compound  space group  system  functional  remark  result  expt.
CdMg2O6Zn3  Cm  +0.5% (001) biaxial strain  DFT (PBEsol)  -  distance from Cd to its farthest first-shell neighbor 2.165 Å; out-of-plane strain normal to (001) -0.764 %  -
S8TaW3  Cm  biaxially strained by +2% in the (100) plane, cell otherwise fixed  DFT-LDA  doubtful  near-Fermi-level density of states (DOS, window half-width ≈ 0.4 eV) 0.209 states/eV per atom  -
HfO6SnSr2  P4/mbm  -  DFT (PBE)  doubtful: it includes the strain energy of another functional's geometry  ΔEf -2.76 eV atom⁻¹  -
HgIP  R3m  -  PBE+D3(BJ)  -  ΔEf -0.01 eV atom⁻¹  -
CrN3Sr3  P63/m  at p = 5 GPa  DFT (PBE)  -  relative change in volume ΔV/V0 -7.651 %  -
B2BaCuO5  C2  -  DFT (PBE)  -  magnetic moment per atom 0.11 μ_B/atom  -
CaClF  P4/nmm  +0.75% (001) biaxial strain  DFT (PBE)  -  atomic volume 17.7 Å3/atom  unstrained CaClF (P4/nmm): volume 17.23 Å³/atom (diffraction)
AlAs3Ga2  I-4m2  uniaxial strain ε = +3% along [110]  SevenNet-l3i5+D3(BJ) (machine-learned potential)  -  atomic volume 23.1 Å3/atom  -
AsAuClTl  P3m1  -  PBE+rVV10L  doubtful: it includes the strain energy of another functional's geometry  ΔEf -0.14 eV atom⁻¹  -
CrMoN3Zr  P3m1  constrained to the HfZrCrN3 lattice  DFT (PBE)  -  magnetic moment per atom 0.00 μ_B/atom  -
praseodymium mononitride  Fm-3m  +0.5% (001) biaxial strain  SevenNet-0 (machine-learned potential)  -  lowest ω_opt(Γ) (< 0 if imaginary) 156.9 1/cm  -
N2NbTa  P-6  -1.5% (0001) biaxial strain  DFT (PBEsol)  -  out-of-plane strain normal to (0001) 0.814 %  -
tungstic oxide  Pm-3m  -  DFT (PBE)  -  modulus of rigidity (Hill average) 131.1 GPa; Young's modulus (Voigt–Reuss–Hill average) 331.5 GPa; C11 622.7 GPa; C12 40.86 GPa; C44 71.78 GPa  -
Ba2GaO6Ta  P4/mmm  +1.2% (100) biaxial strain  DFT (PBEsol)  -  atomic volume 13.3 Å3/atom  -
CdHgSSe  P3m1  uniaxial strain ε = +0.8% along [0001]  PBEsol+D3  without LO-TO splitting  maximum zone-center phonon frequency (no LO-TO splitting) 283 1/cm  -
Mo2SeTe7W2  P3m1  -3% (0001) biaxial strain  rev-vdW-DF2  doubtful  hole effective mass mh* harmonically averaged over directions 0.758 m_e; ΔE vs. the undeformed cell 24.00 meV/atom  -
Ga2O6ScTi  R3  -  DFT (PBE)  -  near-Fermi-level density of states (DOS, window half-width ≈ 0.2 eV) 0.478 states/eV per atom; spin polarisation of the electronic states near the Fermi level 97.46 %; maximum spin magnetic moment on a single atom 0.816 Bohr magnetons  -
Fe2SeTe  P4/nmm  -  revPBE  -  calculated band gap Eg 0.00 eV  -
FeTe4Ti  P2/m  -  DFT-LDA  -  magnetic moment per atom 0.00 μ_B/atom  -
Cl4F2Zr3  -  nanosheet, uniaxial ΔL/L0 = -1.5% along the in-plane direction orthogonal to a shortest lattice vector  SevenNet-l3i5 (machine-learned potential)  -  ΔE vs. the undeformed cell 1.381 meV/atom; uniaxial stress (tension positive) -0.974 N/m  -
ReS4W  P-6m2  -  rSCAN  -  near-Fermi-level density of states (DOS, window half-width ≈ 0.2 eV) 0.379 states/eV per atom; spin polarisation of the electronic states near the Fermi level 73.17 %; maximum spin magnetic moment on a single atom 0.736 Bohr magnetons  -
Ta3WC4  P2/m  -  SevenNet-l3i5 (machine-learned potential)  -  energy relative to the ordered C2/c structure 0.622 meV/atom  -
titanium orthosilicate  Cmmm  uniaxial strain ε = +2% along [001]  DFT (PBE)  -  distance from Si to its farthest first-shell neighbor 1.842 Å; mean transverse strain ε_trans -0.627 %  -
O4TiW  Cmmm  uniaxial strain ε = +3.6% along [100]  CHGNet 0.3.0 (machine-learned potential)  doubtful: it relaxed to a cell whose proportions differ from the given one's by over 8%  ΔE vs. the undeformed cell 4.384 meV/atom; axial stress under uniaxial loading (tensile positive) 5.449 GPa  -
BaK3  Fm-3m  -  PW91  doubtful  Fermi velocity averaged over the Fermi surface 4.513 10⁵ m/s  -
CdI2-type hafnium(IV) selenide  -  -  r2SCAN0  -  calculated direct gap Eg,dir 3.041 eV  smallest direct gap 2.02 eV (1T, reflectivity)
Mo2Se3Te5W2  Pm  biaxially strained by +1.5% in the (001) plane, cell otherwise fixed  r2SCAN+D3(BJ)  -  calculated band gap Eg 0.00 eV  -
Al4TeSe2S  P3m1  -  SevenNet-0+D3(BJ) (machine-learned potential)  -  bulk modulus B0 31 GPa  -
HfNi2Ta  P4/mmm  -  DFT (PBEsol)  -  density of states at the Fermi energy 0.976 states/eV per atom; Fermi velocity averaged over the Fermi surface 3.543 10⁵ m/s  -
Mn3O12Tl4V3  F222  -  DFT (r2SCAN)  -  maximum spin magnetic moment on a single atom 4.510 Bohr magnetons  -
BaCuO5RuY  P4mm  -  DFT (PBEsol)  -  magnetic moment per atom 0.04 μ_B/atom  -
CuNiPdSn  F-43m  at p = 2.5 GPa  SCAN  -  near-Fermi-level density of states (DOS, window half-width ≈ 0.2 eV) 0.472 states/eV per atom; Fermi velocity averaged over the Fermi surface 7.446 10⁵ m/s  -